First-principles data

vdW-DF-cx run on Mg2CdZn3O6 (Cm), -0.75% uniaxial strain along [001] finished: V/N = 13 Å^3/atom
DFT-PBEsol run on Al5Co3 (Im-3m) finished: V/N = 12 Å^3/atom
PBE+D3(BJ) run on cinnabar (HgS) (P3221) finished: V/N = 24 Å^3/atom; vs experimental value: volume = 23.55 Å³/atom (diffraction)
DFT-PBE run on TaNbSe8 (P422) finished: V/N = 23 Å^3/atom
DFT-PBE run on cubic perovskite PbSnO3, at 8 GPa finished: V/N = 13 Å^3/atom; vs experimental value: PbSnO3 (Fd-3m) at ambient pressure: volume = 15.39 Å³/atom (diffraction)
DFT-PBE run on TaRhCo2 (P4/mmm), +1.5% biaxial strain in the (100) plane finished: V/N = 13 Å^3/atom
DFT (LDA) run on Ga2NAs (R3m) finished: V/N = 17 Å^3/atom
PET-OMat-S (machine-learned potential) run on Ca2AuAgSb4 (P-4m2) finished: V/N = 25 Å^3/atom
DFT-PBE run on RuRhCo (Imm2) finished: V/N = 13 Å^3/atom
DFT-PBEsol run on SnSi2CGe2 (P3m1), -2% uniaxial strain along [0001] finished: V/N = 19 Å^3/atom
MACE-MPA-0 (machine-learned potential) run on Ni3Cu3Sn2 (R3m), at 20 GPa finished: V/N = 12 Å^3/atom
PET-OMAD-S (machine-learned potential) run on AuAg2Sn3 (Fmm2), -1% uniaxial strain along [100] finished: V/N = 21 Å^3/atom
EAM (force field) run on AgAl (P213) finished: V/N = 18 Å^3/atom; vs experimental value: AgAl (R-3m): volume = 17.18 Å³/atom (diffraction)
SevenNet-l3i5 (machine-learned potential) run on Ca2AlTaO6 (I4/m) finished: V/N = 11 Å^3/atom
DFT-PBEsol run on HfMnSi2 (Pmn21) finished: V/N = 14 Å^3/atom
rVV10 run on Ge5C7 (P3m1), at 4 GPa finished: V/N = 12 Å^3/atom
DFT-PBEsol run on SnSi7 (Pm), +1% biaxial strain in the (001) plane finished: V/N = 22 Å^3/atom
DFT-PBE run on WNbIr2O8 (Pmmm) finished: V/N = 11 Å^3/atom
rev-vdW-DF2 run on SnCdSSe (P-6m2), at 4 GPa finished: V/N = 24 Å^3/atom
MACE-MPA-0 (machine-learned potential) run on ZnAl2O4 spinel (Fd-3m), +3% biaxial strain in the (001) plane finished: V/N = 10 Å^3/atom; vs experimental value: unstrained ZnAl2O4 (Fd-3m): volume = 9.44 Å³/atom (diffraction)
DFT-PBE run on MoGeSi (I4mm) finished: V/N = 14 Å^3/atom
DFT (LDA) run on Cd3SeTe2 (P3m1), -3.6% uniaxial strain along [0001] finished: V/N = 31 Å^3/atom
DFT-r2SCAN run on PbO (Fm-3m) finished: V/N = 18 Å^3/atom; vs experimental value: PbO (P4/nmm): volume = 19.84 Å³/atom (diffraction)
DFT-PBEsol run on MnZnTe2 (P-3m1) finished: V/N = 23 Å^3/atom